DFT results

[SevenNet-l3i5 (machine-learned potential)] ordered In0.75Sc0.25N (space group P3m1), on the lattice of In3AlN4: elastic modulus C44 = 37.96 GPa, ν_VRH = 0.374, speed of sound (longitudinal, polycrystalline) = 5.895 km s⁻¹, polycrystalline transverse sound velocity = 2.643 km s⁻¹, Debye temperature ΘD from the average sound velocity = 362.4 K
[DFT-PBE] NaCsTe (space group P4/nmm), on the lattice of CsNaSe (remark: without LO-TO splitting): highest Γ-point phonon frequency = 201 1/cm
[DFT (r2SCAN)] Ti2PbSrO6 (space group Pmm2), +1.5% shear strain between [001] and [100]: ⟨dNN⟩ = 2.010 Å, minimum first-shell coordination distance d_min of O = 1.797 Å, longest O bond length in the first coordination shell = 1.998 Å
[PET-MAD-S 1.6+D3(BJ) (machine-learned potential)] GaIn3Se2S2 (space group P3m1), at 3 GPa: volume per atom = 24.6 Å³ per atom
[HSE06@PBE] InCsTe3 (space group P2_1/c): computed min. direct gap = 1.838 eV
[B3LYP] CsCl-type AuCs (space group Pm-3m), at 6 GPa: computed min. direct gap = 1.598 eV
[PET-OMAD-S (machine-learned potential)] SbGa2P2As (space group Imm2), -2% biaxial strain in the (100) plane: volume per atom = 21.6 Å³ per atom
[WC] CdZnS2 (space group P-4m2), on the lattice of CdZnSe2: computed min. direct gap = 0.962 eV
[PET-OMAD-S (machine-learned potential)] Ga2In4PSb5 (space group P3m1) (remark: without LO-TO splitting): highest Γ-point phonon frequency = 319 1/cm
[DFT-PBEsol] ordered Hf0.5Zr0.5O2 (space group P-4m2), +4.5% biaxial strain in the (001) plane: volume per atom = 11.8 Å³ per atom
[DFT-PBEsol] In3La (space group Pm-3m): formation energy from the elements = -0.53 eV atom⁻¹; vs experimental value: formation enthalpy = -209 kJ/mol (AuCu3 type, 298 K, calorimetry)
[DFT (LDA)] α-HMnO2: total magnetic moment per atom = 0.00 μ_B/atom
[TPSS] TaGaBa2O6 (space group P4/mmm) (remark: doubtful): hole eff. mass (directional harmonic avg.) = 1.383 m_0
[DFT-PBEsol] NbYO4 (space group P2_1/c): volume per atom = 13.0 Å³ per atom; vs experimental value: NbYO4 (C2/c): volume = 12.22 Å³/atom (diffraction)
[GFN1-xTB (tight binding)] B3PAs2 (space group Imm2), +2.4% biaxial strain in the (100) plane: computed VBM–CBM gap = 1.36 eV
[DFT-PBE] Hf3N2O3 (space group Cmcm), +1.5% uniaxial strain along [001]: hole eff. mass (directional harmonic avg.) = 0.932 m_0, ΔE vs. the undeformed cell = 2.362 meV/atom, σ (uniaxial, tension positive) = 3.706 GPa
[DFT-PBEsol] Ga2MnLa (space group P4/mmm), +2.4% biaxial strain in the (001) plane: N(E) within ~0.2 eV of EF = 0.812 states/eV per atom, degree of spin polarisation around EF = -29.93 %, maximum atom-resolved spin moment = 3.160 μ_B, ΔE vs. the undeformed cell = 7.474 meV/atom, average in-plane stress (σxx + σyy)/2 (tensile > 0) = 2.729 GPa
[DFT (LDA)] Ni4AuCuSn2 (space group Amm2) (remark: doubtful: it relaxed to a cell whose proportions differ from the given one's by over 8%): volume per atom = 13.4 Å³ per atom
[PET-OMat-S (machine-learned potential)] Ga5BP6 (space group Cm): formation energy from the elements = -0.34 eV atom⁻¹
[DFT (r2SCAN)] SnSi5C6 (space group C2), at 20 GPa: volume per atom = 10.3 Å³ per atom
[PET-OMat-S (machine-learned potential)] MoNb2GeSi5 (space group Cm): bulk modulus K = 168 GPa
[r2SCAN+rVV10] Hf3Mg2Ba3As10 (space group Amm2): N(E) within ~0.4 eV of EF = 0.300 states/eV per atom
[WC+SOC] VWN (space group P4/nmm), on the lattice of ZrWN: N(E) within ~0.2 eV of EF = 0.461 states/eV per atom
[DFT-PBEsol] PdNaPSe4 (space group I4/mcm), -1.5% biaxial strain in the (100) plane: unit-cell edge length c = 12.80 Å, D_calc = 4.444 g/cm^3, ⟨dNN⟩ = 2.380 Å, minimum first-shell coordination distance d_min of Pd = 2.434 Å, longest Pd bond length in the first coordination shell = 2.434 Å, strain component in the direction normal to (100) = 1.506 %